Computed values

## θ-Al2O3 (C2/m), (100) surface, 17.4 Å film
HSE06 hybrid DFT results
computed band gap E$_{g}$: 6.05 eV
experiment: bulk Al2O3 (θ, C2/m): band gap = 7.4 eV

## Ba1 F1 P1 Zn1 (100) surface (No. 129), 8.3-Å-thick slab
r2SCAN meta-GGA results
computed band gap E$_{g}$: 1.51 eV

## ordered In$_{0.5}$Ga$_{0.5}$Se (No. 186), two-dimensional (2D) nanosheet, N = 2 layers
PBE+D3(BJ) results
computed band gap E$_{g}$: 1.05 eV

## ordered LiSbSe$_{0.5}$S$_{1.5}$ (No. 1)
WC results
computed band gap E$_{g}$: 0.00 eV

## Zn2Al3 (Immm)
PBE+D3 results
computed band gap E$_{g}$: 0.00 eV

## tantalum(IV) carbide, (001)-oriented film, ≈13-Å-thick layer
DFT (PBE) results
computed band gap E$_{g}$: 0.00 eV

## Ba2TiSnO6 (Fm-3m)
GW (G0W0@PBE) results
computed band gap E$_{g}$: 4.86 eV

## tetragonal zinc diphosphide (001) surface, 13.8-Å-thick slab
HSE06@PBE results
computed band gap E$_{g}$: 2.19 eV
experiment: ZnP2 (P43212): band gap = 2.22 eV (roughly, an indirect gap, at 4.2 K, by optical absorption, on a single crystal)

## ordered SnS$_{0.5}$Se$_{1.5}$ (No. 11), two-dimensional (2D) nanosheet, 1L
r2SCAN+D3(BJ) results
computed band gap E$_{g}$: 1.16 eV

## Li-Au-Ga compound Li$_{2}$AuGa (No. 216), (110)-oriented surface, 8.7-Å-thick slab
r2SCAN+SOC results
computed band gap E$_{g}$: 0.00 eV

## Ta2O5 (Cmmm)
PBE0@PBE results
computed band gap E$_{g}$: 4.64 eV
experiment: Ta2O5 (phase not stated): band gap = 3.9 eV

## thorium manganese germanide (ThMn$_{2}$Ge$_{2}$) (No. 139), (100)-oriented surface, 6.0-Å-thick slab
DFT (PBEsol) results
computed band gap E$_{g}$: 0.00 eV

## LaScO3 (P3m1)
DFT (PBEsol) results
remark: doubtful
computed band gap E$_{g}$: 3.52 eV
experiment: LaScO3 (Pnma): band gap = 6.0 eV (onset of optical conductivity)

## sodium lithium gallium arsenide (Na$_{2}$LiGaAs$_{2}$) (No. 64), (110)-oriented surface, 4.6-Å-thick slab
DFT-LDA results
computed band gap E$_{g}$: 0.78 eV

## Ge1 O12 Si2 Sn3 (No. 3)
HSE06@PBE results
computed band gap E$_{g}$: 4.33 eV

## SbAsO4 (P21/m), sheet, 1 layer
HSE06@PBE results
computed band gap E$_{g}$: 5.13 eV